Calculated properties

Task: estimate the LDA result for MnP-type PtGe [Pnma] (remark: doubtful: it includes the strain energy of another functional's geometry).
Answer: ΔH_f -0.50 eV per atom
When it is measured, the formation enthalpy is -90.79 kJ/mol (direct synthesis calorimetry).